Calculated properties

When matlockite-type BaFCl (+2.4% shear strain between [001] and [110]) is calculated with HSE12s, the calculated energy gap is 6.93 eV. When Mg3 O4 Zn1 (P4/mmm, No. 123) (-4.5% uniaxial strain along [100], other dimensions held) is calculated with B1WC, the calculated energy gap is 4.36 eV. When GeSe2O6 (P21/c) (+0.5% biaxial strain in the (100) plane) is calculated with hybrid DFT (HSE06), the calculated energy gap is 5.80 eV. Experimentally, unstrained GeSe2O6 (P21/c) has a band gap of 5.27 eV (powder, optical diffuse reflectance). We ran HISS on Au1 C2 K1 (P4₂/mmc, No. 131) (+2.4% biaxial strain in the (001) plane, other dimensions held) and found that its calculated energy gap is 3.46 eV. When KNa2Au3P2 (R-3m) is calculated with hybrid DFT (HSE06), the calculated energy gap is 0.90 eV. We ran HISS on As5 P3 Ta4 (P1, No. 1) and found that its calculated energy gap is 0.00 eV. We ran HSE12s on Ga1 Ge1 Li1 (F-43m, No. 216) (on the lattice of LiAlGe) and found that its calculated energy gap is 0.38 eV. We ran SCAN+rVV10 on Ag2 Au1 In1 (P4/mmm, No. 123) and found that its calculated energy gap is 0.00 eV. When Lu1 N3 W1 (Ama2, No. 40) is calculated with DFT (PBEsol), the calculated energy gap is 1.36 eV. We ran HSE03 on Ta1 Zr1 (P4/nmm, No. 129) (on the lattice of ZrMo) and found that its calculated energy gap is 0.00 eV. We ran DFT (r2SCAN) on Al1 In2 N3 (P-3m1, No. 164) (-2.4% biaxial strain in the (0001) plane) and found that its calculated energy gap is 1.78 eV. When Ba1 Ca1 Se2 (P6₃/mmc, No. 194) is calculated with HSE12+SOC, the calculated energy gap is 2.86 eV. We ran DFT (r2SCAN) on Mg2 O3 Zn1 (P4₂/mmc, No. 131) and found that its calculated energy gap is 2.49 eV. When Al2 Ge2 O8 Sr1 (P-3, No. 147) is calculated with DD-RSH-CAM, the calculated energy gap is 8.44 eV. We ran GW (G0W0@HSE06) on Cl6 Mg1 Rb1 Rh1 (P312, No. 149) and found that its calculated energy gap is 5.03 eV. When Cd5 S1 Se1 Te3 (R3m, No. 160) (+1.6% uniaxial strain along [0001]) is calculated with mTASK, the calculated energy gap is 1.51 eV. We ran sX-LDA on Al1 As1 P1 Tl1 (R3m, No. 160) and found that its calculated energy gap is 0.33 eV. We ran TM on Al1 Lu1 Mg1 O4 (Imma, No. 74) (+2% uniaxial strain along [010], other dimensions held) and found that its calculated energy gap is 2.89 eV. We ran PBEsol+D3 on Rh2O3(II)-type gallium oxide and found that its calculated energy gap is 2.49 eV. When Ga2O3 (β, C2/m) is measured, the band gap is 4.8 eV (298 K). We ran r2SCAN+D3(BJ) on As1 Cd1 Sb1 Sn1 (R3m, No. 160) (on the lattice of ZnSnAsSb) and found that its calculated energy gap is 0.00 eV. We ran hybrid DFT (HSE06) on cadmium bromide (Fm-3m, No. 225) and found that its calculated energy gap is 1.39 eV. When CdBr2 (R-3m) is measured, the band gap is 4.5 eV. When Al2 As2 In1 N1 (Cm, No. 8) (at 8 GPa) is calculated with r2SCAN+SOC, the calculated energy gap is 0.00 eV. When In4 La1 Y1 (F-43m, No. 216) is calculated with hybrid DFT (HSE06), the calculated energy gap is 0.00 eV. We ran DFT (PBEsol) on 312 MAX phase Ti₃C₂Ge (+1.6% biaxial strain in the (0001) plane) and found that its calculated energy gap is 0.00 eV. Experimentally, unstrained Ti3C2Ge (MAX phase, P63/mmc) has a band gap of 0 eV (a metal, no gap).